DFT results

At the DFT-PBE level, In2NP [P3m1, #156] shows a softest optical mode frequency at q = 0 (negative if unstable) of 60.77 cm^-1.
At the PET-OMat-S+D3(BJ) (machine-learned potential) level, KCoO2 [Cmme, #67] (+2% biaxial strain in the (001) plane) shows a cell volume per atom of 14.8 Å³/atom. As measured, unstrained KCoO2 (P4/nmm) has a volume of 14.36 Å³/atom (diffraction).
According to PET-OMat-S+D3(BJ) (machine-learned potential), HfTiS4 [P-3m1] (-1% biaxial strain in the (0001) plane) has a strain energy of 1.941 meV atom⁻¹ and a mean biaxial stress (tension positive) of -1.586 GPa.
At the DFT-PBEsol level, ordered In0.5Ga0.5Sb [P3m1, #156] shows a softest optical mode frequency at q = 0 (negative if unstable) of 30.49 cm^-1.
According to r2SCAN+D3(BJ), TiSnS3Se [P3m1, #156] has a hole eff. mass (directional harmonic avg.) of 0.500 m_0.
At the rigid-ion Morse (force field) level, Sn2GeSiO8 [Cmm2] (+3% biaxial strain in the (010) plane) (remark: without LO-TO splitting) shows a highest optical phonon frequency at Γ of 924 cm^-1.
At the r2SCAN+D3(BJ) level, Sn5S3Se7 [P3m1] shows a calculated Eg^dir of 1.294 eV.
At the SCAN level, hafnium(IV) sulfide [P6_3mc, #186] (remark: doubtful: it includes the strain energy of another functional's geometry) shows a formation energy per atom of -1.81 eV/atom.
According to r2SCAN+D3(BJ), HfPtSe4 [C2/m] (-1.5% biaxial strain in the (100) plane) (remark: doubtful: the gap is so narrow that the bands may be crossed or inverted) has a calculated VBM–CBM gap of 0.08 eV.
According to optB88-vdW, WMoS2Te2 [P3m1, #156] has a formation energy per atom of -0.57 eV/atom.
At the DFT-PBEsol level, CsCNS [Pnma] (+2.4% shear strain between [010] and [001]) (remark: doubtful) shows a hole eff. mass (directional harmonic avg.) of 4.213 m_0.
According to DFT-PBE, a sheet of ZrSnSSe3 (+2.4% uniaxial strain along a shortest lattice vector) has a length of lattice vector a of 3.848 angstrom, a b-axis length of 6.628 angstrom, an average nearest-neighbor distance of 2.631 angstrom, a vertical distance between the top and bottom atoms of 3.269 angstrom, a smallest first-neighbour distance of zirconium of 2.496 angstrom and a maximum first-shell bond length around zirconium of 2.809 angstrom.
At the SevenNet-0 (machine-learned potential) level, marcasite-type FeSe2 [Pnnm] shows a cell volume per atom of 16.7 Å³/atom. When it is measured, the volume is 16.52 Å³/atom (198 K, diffraction).
According to PBE+D3(BJ), GaAl2B3N6 [Amm2, #38] (at 2 GPa) has a calculated Eg^dir of 1.984 eV.
At the PBE+D3(BJ) level, alpha-caesium chloride [Pm-3m, #221] shows a ⟨ε∞⟩ of 2.830, a polarization-averaged long-wavelength refractive index of 1.682 and a ne − no of 0.000. In experiments on CsCl (Pm-3m), the electronic permittivity is 2.6 (table mostly at 300 K) and the refractive index is 1.6418 (cubic, at 589 nm, 298 K).
According to DFT-PBEsol, MoCoSi4 [P4/mmm, #123] has a D(E) averaged from about 0.2 eV below to about 0.2 eV above EF of 0.361 states/eV per atom.
At the HSE06@PBE level, rutile tin(IV) oxide [P4_2/mnm, #136] (+2% biaxial strain in the (001) plane, other dimensions held) shows a calculated Eg^dir of 1.986 eV. Experimentally, unstrained SnO2 (rutile, P42/mnm) has a band gap of 3.7 eV.
At the PET-OMat-S (machine-learned potential) level, Ag3Cu2NiSn2 [Pmm2, #25] shows a softest optical mode frequency at q = 0 (negative if unstable) of 29.56 cm^-1.
According to PET-OMat-S (machine-learned potential), In2Ga5N7 [I-4m2, #119] has a formation energy per atom of -0.32 eV/atom.
At the BLYP level, TiRuNbN3 [P3m1, #156] (remark: doubtful: it includes the strain energy of another functional's geometry) shows a formation energy per atom of -0.82 eV/atom.
At the DFT-PBEsol level, HfV4C3 [P6_3/mmc, #194] (at 2.5 GPa) shows a D(E) averaged from about 0.4 eV below to about 0.4 eV above EF of 0.675 states/eV per atom.
At the PET-OMat-S+D3(BJ) (machine-learned potential) level, ordered AlP0.5As0.5 [R3m, #160] (-1.2% biaxial strain in the (0001) plane) shows a strain energy of 3.381 meV atom⁻¹ and a mean biaxial stress (tension positive) of -2.155 GPa.
According to DFT (r2SCAN), VTaC2 [P-6m2, #187] has a formation energy per atom of -0.48 eV/atom.
According to MACE-MPA-0 (machine-learned potential), Cd2ZnN2 [I4/mmm, #139] has a bulk modulus K of 104 GPa.
According to hybrid DFT (HSE06), Y2MnCoO6 [P-6m2, #187] (remark: not the ground state) has a total magnetic moment per atom of 0.60 μ_B/atom.
According to DFT-PBEsol, TaRuCoAl [P4mm, #99] has a cell volume per atom of 13.6 Å³/atom.
At the WC level, Nb [Im-3m] shows a cell volume per atom of 17.5 Å³/atom. Experimentally, Nb (Im-3m) has a volume of 17.98 Å³/atom (diffraction).
According to GLLB-SC, HfTiSi2O8 [Pmmm, #47] (-4.5% biaxial strain in the (010) plane, other dimensions held) has an electron effective mass of 0.84 m_0.
At the DFT-PBE level, Cu2PbGeO4 [P-3m1] shows a cell volume per atom of 15.3 Å³/atom.
At the DFT (LDA) level, MoW2N3 [I4/mmm, #139] (at 6 GPa) shows a D(E) averaged from about 0.2 eV below to about 0.2 eV above EF of 0.301 states/eV per atom.
At the PBE0 level, Sc2AlN3 [P-3m1, #164] (P3m1 order with 17% unlike pairs) (remark: doubtful: it includes the strain energy of another functional's geometry) shows an energy relative to the P-3m1 ordering with 33% unlike pairs of 7.032 meV atom⁻¹.
According to DFT-PBEsol, a sheet of GaS (on the lattice of GaSe) has an ionisation energy of 6.08 eV.